First-principles data

Formula  Space group  Case  observed  Functional  Remark  Result
Pt4Tl2Bi3Br3  -  ultrathin sheet, in the unit cell of Pt4Tl2Bi3I3  -  GGA-PBE  -  computed minimum direct band gap 1.163 eV
cubic MnIrNiIn  F-43m  -  -  GGA-PBEsol  -  volume per atom 14 Å³/atom
tetragonal TaWCo6  P4/mmm  +0.8% biaxial strain parallel to (001)  -  GGA-PBEsol  -  density of electronic states g(E) within roughly 0.2 eV on either side of the Fermi level 0.964 states/eV per atom; total energy per atom referenced to zero strain 2.003 meV/atom; mean in-plane normal stress in the tension-positive convention 3.568 GPa
hexagonal Fe6GaSn  P-6m2  pressurized to 2.5 GPa  -  GGA-PBE  -  net magnetization 1.6 μB per atom
orthorhombic Mn2Fe3Pd7  Fmmm  -  -  LDA  not the ground state  net magnetization 1.5 μB per atom
tetragonal Sr2InSbO6  P4/mmm  -  Sr2InSbO6 (P21/c): band gap = 4.2 eV (powder, diffuse reflectance)  PBE+D3(BJ)  -  computed E_g 0.0 eV
B2 CoAl  -  pressurized to 3 GPa  CoAl (Pm-3m) at ambient pressure: melting point = 1948 K (polycrystal, differential thermal analysis)  GGA-PBEsol  -  density of electronic states g(E) within roughly 0.2 eV on either side of the Fermi level 0.393 states/eV per atom; mean Fermi velocity ⟨v_F⟩ 3.012 10⁵ m/s; melting temperature 2320 K
Pb5C3Ge2  P3m1  at 1.5 GPa  -  rev-vdW-DF2  -  volume per atom 24 Å³/atom
In6AlGaSe8  Amm2  -  -  GGA-PBE  -  volume per atom 29 Å³/atom
PbSi2C2Sn  P3m1  -  -  GGA-PBE  -  density of electronic states g(E) within roughly 0.2 eV on either side of the Fermi level 0.281 states/eV per atom
CrSn2  Fddd  -  volume = 19.68 Å³/atom (diffraction)  r²SCAN  not the ground state; doubtful  volume per atom 21 Å³/atom
monoclinic Fe4PtNi5  P2/m  -4.5% biaxial strain parallel to (100)  -  SevenNet-0 (machine-learned potential)  -  volume per atom 11 Å³/atom
trigonal CuFeOTe  P3m1  -  -  CHGNet 0.3.0 (machine-learned potential)  not the ground state; without LO-TO splitting  ω_max(Γ) 358 cm-1
FeRhPtAl  Pmmm  at 4.5 GPa  -  RPBE  -  computed E_g 0.0 eV
orthorhombic Pb2BiNbO6  Pmm2  pressurized to 4 GPa  -  mBJ  doubtful  direction-averaged hole mass m_h (harmonic mean) 1.437 m₀
rhombohedral CoZnO3  R-3  +1% strain applied along the [0001] axis  -  GGA-PBEsol  -  largest local spin magnetic moment μ_spin 0.657 Bohr magnetons; total energy per atom referenced to zero strain 0.362 meV/atom; applied uniaxial stress (σ > 0 for tension) 1.821 GPa